Computed values

Crystal	Space group	Case	Functional	Remark	Result	experiment
NaLaHf2O6	I-42m	+2% uniaxial strain along [001], other dimensions held	GGA-PBEsol	-	mean distance to the nearest neighbour 2.171 Å; shortest distance from O to its first shell of neighbours 2.064 Å; longest distance from O to its first shell of neighbours 2.100 Å	-
FeTaS₄	P6̄m2, No. 187	-	LDA	-	net magnetic moment 0.22 μB per atom	-
LiCa₂Fe₂	C2/c, No. 15	-	GGA-PBE	-	formation energy 0.36 eV per atom	-
Ag4PdNiSn2	P-4m2	+3% shear strain between [001] and [110]	MACE-MPA-0 (machine-learned potential)	doubtful: it relaxed to a cell whose proportions differ from the given one's by over 8%	energy relative to the unstrained cell 1.398 meV/atom; shear stress 0.828 GPa	-
HfZr₂Ti₃N₆	Cm, No. 8	(001)-plane biaxial strain: +1.5%	r²SCAN	-	density of states within about 0.4 eV of the Fermi level 0.382 states/eV per atom; energy relative to the unstrained cell 8.316 meV/atom; mean in-plane stress, positive in tension 8.258 GPa	-
ordered Sc₀.₈Al₀.₂N	R3̄m, No. 166	uniaxial [112̄0] strain of -1%	GGA-PBE	-	energy relative to the unstrained cell 1.301 meV/atom; uniaxial stress, positive in tension -3.684 GPa	-
vanadium(II) selenide	Cmcm, No. 63	(001)-plane biaxial strain: +2%	GGA-PBEsol	-	lattice constant a 3.854 Å; lattice constant b 6.071 Å; lattice constant c 5.804 Å; density 6.354 g/cm³; mean distance to the nearest neighbour 2.560 Å; shortest distance from Se to its first shell of neighbours 2.560 Å	-
ordered Sn₀.₂₅Si₀.₂₅Ge₀.₅	P3m1, No. 156	uniaxial [11̄00] strain of -1.5%	GGA-PBE	-	mean transverse strain 0.364 %	-
GdLaRu4Si4	Cmmm	+1% biaxial strain in the (010) plane, other dimensions held	GGA-PBEsol	-	net magnetic moment 0.71 μB per atom	-
Ti₃VO₈	C222, No. 21	uniaxial [100] strain of -2%	GGA-PBE	-	net magnetic moment 0.08 μB per atom	-
B1 magnesium sulphide	-	(111)-plane biaxial strain: +2.25%	GGA-PBEsol	-	volume 17.9 Å³ per atom	unstrained MgS (Fm-3m): volume = 17.61 Å³/atom (diffraction)
Cd₃ZnS₂Se₂	Pm, No. 6	uniaxial [010] strain of +1.5%	GGA-PBE	-	lattice constant a 6.882 Å; lattice constant b 4.246 Å; lattice constant c 7.233 Å; density 4.908 g/cm³; mean distance to the nearest neighbour 2.517 Å; shortest distance from Se to its first shell of neighbours 2.495 Å	-
Co2GeSi	P21/m	-	optB88-vdW	-	net magnetic moment 0.11 μB per atom	-
alpha-elemental boron	R3̄m, No. 166	sheared by +2.4% between the [11̄00] and [0001] axes	GGA-PBEsol	-	static dielectric constant 9.7	unstrained B (β-rhombohedral, R-3m): static permittivity = 11.55 (DC)
InGaAsP	Pmm2, No. 25	-	GGA-PBE	-	density 4.819 g/cm³; mean distance to the nearest neighbour 2.486 Å; lattice constant a 4.110 Å; lattice constant b 4.138 Å; lattice constant c 5.884 Å; mean distance from the P site to its 4 nearest neighbours 2.505 Å	-
BiSbSe2Te	-	sheet	GGA-PBE	-	ionization potential 5.66 eV	-
Ba₃Bi₂O₆	I4/mmm, No. 139	-	GGA-PBEsol	-	formation energy -2.07 eV per atom	-
InAlAsSb	R3m, No. 160	-	r2SCAN+rVV10	doubtful: it includes the strain energy of another functional's geometry	formation energy -0.26 eV per atom	-
chalcopyrite magnesium silicon nitride	-	ε = +1% along [001], all other strain components zero	SCAN	doubtful: the differences between the cells may be largely numerical noise or rounding	mean electron effective mass 0.42 electron masses	-
manganese metagermanate	R3c, No. 161	at 10 gigapascals	PBEsol+U	not the ground state	largest spin moment on one atom 4.623 μB	MnGeO3 (orthopyroxene (enstatite type), Pbca) at ambient pressure: ordered moment = 4.27 μB (for Mn, 1.1 K, second Mn sublattice, neutron diffraction)
NbMoN₂	P3̄m1, No. 164	sheared by +4.5% between the [11̄00] and [0001] axes	LDA (VWN)	-	density of states within about 0.2 eV of the Fermi level 0.389 states/eV per atom	-
TiSi2O6	C2	+2% biaxial strain in the (100) plane	rigid-ion Morse (force field)	-	energy relative to the unstrained cell 1.752 meV/atom; mean in-plane stress, positive in tension 0.934 GPa	-
WRh	Pm3̄m, No. 221	with the lattice vectors of WMo	rev-vdW-DF2	-	density of states within about 0.2 eV of the Fermi level 1.784 states/eV per atom; mean Fermi velocity 3.827 10⁵ m/s	-
AlMoCo6	P4/mmm	-	PET-OMat-S (machine-learned potential)	-	formation energy -0.13 eV per atom	-
BiSb₃Te₆	-	2D sheet	PBE+D3	-	ionization potential 4.52 eV	-
Mg₈S₄Se₃Te	P3m1, No. 156	-	MACE-MPA-0 (machine-learned potential)	without LO-TO splitting	highest zone-center phonon frequency 376 cm⁻¹	-
ordered Mg₀.₅Cd₀.₅Cl₂	-	2D sheet	TPSS	-	electron affinity 3.59 eV	-
BaPbOS	R3m	+2% uniaxial strain along [0001], other dimensions held	RPBE	doubtful	hole mass (harmonic mean over directions) 0.795 m_e	-
Pr₃Co₉Pb₃Si₂	P6̄2m, No. 189	-	GGA-PBE	-	lattice constant a 9.666 Å; lattice constant c 3.495 Å	-
Ga3SbS4	I4/mmm	-	MACE-MPA-0 (machine-learned potential)	-	volume 21.1 Å³ per atom	-
GaYO₃	P3m1, No. 156	-	HSE06@PBE	-	calculated band gap 2.93 eV	-
HfTa₂TiO₈	Pm, No. 6	at 8 gigapascals	LDA	-	calculated band gap 0.00 eV	-